LAK run on Ru2 Si1 Zr1 (Fm3̄m, No. 225) finished: mean atomic volume = 15.2 Å³ per atom
r²SCAN+D3(BJ)-ATM run on In1 S1 Sb3 Te5 (Cm, No. 8) finished: formation energy = -0.22 eV/atom
PBEsol run on Al5NAs2PSb (Cm) finished: ω_max(Γ) of the simulation cell = 656.9 cm-1, mixing enthalpy with respect to Cm Al₅NAs₃Sb and Cm Al₅NP₃Sb = -1.603 meV atom⁻¹
HSE06 run on Cs2RbCdF6 (C2/m) finished: formation energy = -2.30 eV/atom
HSEsol run on ordered Zr₂BSn₀.₅Ge₀.₅ (P6̄m2, No. 187) finished: calculated band-gap energy = 0.00 eV
AM05 run on TaRu5 (P-62m) finished: mean atomic volume = 14.0 Å³ per atom
r2SCAN run on ordered Mg₀.₂₅Hg₀.₇₅S₀.₅Te₀.₅ (Amm2, No. 38), on the lattice of CdHg3S2Te2 (remark: without LO-TO splitting) finished: maximum zone-center phonon frequency (no LO-TO splitting) = 294 cm-1
PBEsol run on β-ZrMo₂O₈, +2% uniaxial strain along [100] finished: mean atomic volume = 12.9 Å³ per atom [observed: unstrained ZrMo2O8 (C2/c): volume = 13.00 Å³/atom (diffraction)]
r2SCAN run on Al3 Co2 Ni1 (P4/mmm, No. 123) (remark: without LO-TO splitting) finished: maximum zone-center phonon frequency (no LO-TO splitting) = 403 cm-1
BEEF-vdW run on Al1 Fe8 Ga2 Zn1 (P1̄, No. 2) (remark: doubtful: it includes the strain energy of another functional's geometry) finished: formation energy = -0.13 eV/atom
r2SCAN run on Ba2 Ca6 La3 Sr1 (I4mm, No. 107) (remark: without LO-TO splitting) finished: maximum zone-center phonon frequency (no LO-TO splitting) = 151 cm-1
r²SCAN+rVV10 run on Ca1 F6 Re1 (R3̄, No. 148) finished: maximum local spin moment = 2.579 μB
LDA run on Al3 Ru1 (P4/nmm, No. 129) finished: density of states within about 0.2 eV of the Fermi energy = 0.508 states/eV per atom
PET-OMat-S (machine-learned potential) run on ordered ZnS₀.₂₅Se₀.₇₅ (P3m1, No. 156), at 6 GPa (remark: without LO-TO splitting) finished: maximum zone-center phonon frequency (no LO-TO splitting) = 335 cm-1
PBEsol run on cubic perovskite BaMoO₃, -3% uniaxial strain along [111], other dimensions held finished: density of states within about 0.2 eV of the Fermi energy = 0.348 states/eV per atom, strain energy = 12.50 meV atom⁻¹, uniaxial stress (+ tensile, − compressive) = -10.23 GPa
HSEsol run on Al3 Ga2 In1 N6 (Cm, No. 8), +1.5% biaxial strain in the (001) plane finished: calculated smallest valence-to-conduction band gap at the same k-point = 3.448 eV